{"compound": "ScSbSe2Te", "space_group": "R3m", "system": "sheet, 1 layer", "method": "PBE+D3(BJ)", "calculated energy band gap [eV]": 1.19}
{"compound": "1T-HfS2", "space_group": "P-3m1", "system": "sheet, 2 layers", "observed": "bulk HfS2 (1T octahedral layered, P-3m1): band gap = 1.96 eV", "method": "vdW-DF2", "calculated energy band gap [eV]": 1.41}
{"compound": "(001) FeAs4 surface", "space_group": "#15", "system": "20.7 Å slab", "method": "PBE", "remark": "doubtful", "calculated energy band gap [eV]": 0.00}
{"compound": "BiSbSeTe2", "space_group": "#10", "system": "2D sheet, 2-layer slab", "method": "optB88-vdW", "calculated energy band gap [eV]": 0.50}
{"compound": "(010) LiSbSe2 surface", "space_group": "#11", "system": "14.4 Å slab", "method": "HSE06@PBE", "calculated energy band gap [eV]": 0.66}
{"compound": "KSn3P3", "space_group": "#62", "method": "PBE0@PBE", "calculated energy band gap [eV]": 2.19}
{"compound": "titanium orthosilicate", "space_group": "#44", "method": "HSE06", "calculated energy band gap [eV]": 5.70}
{"compound": "In4Ga2PNAs4", "space_group": "C222", "method": "revPBE+D3(BJ)", "calculated energy band gap [eV]": 0.00}
{"compound": "Y2Bi2Se3Te3", "space_group": "Cm", "method": "PBE0@PBE", "calculated energy band gap [eV]": 1.93}
{"compound": "Li2CdSnGe2", "space_group": "R3m", "method": "PBEsol", "calculated energy band gap [eV]": 0.00}
{"compound": "(100) polar orthorhombic zirconium oxide surface", "system": "7.8 Å slab", "observed": "bulk ZrO2 (phase not stated): band gap = 5.6 eV", "method": "PBE", "calculated energy band gap [eV]": 3.69}
{"compound": "(100) SnSi2Ge3 surface", "space_group": "#119", "system": "H-passivated thin film, t = 8.1 Å", "method": "HSE06", "calculated energy band gap [eV]": 1.53}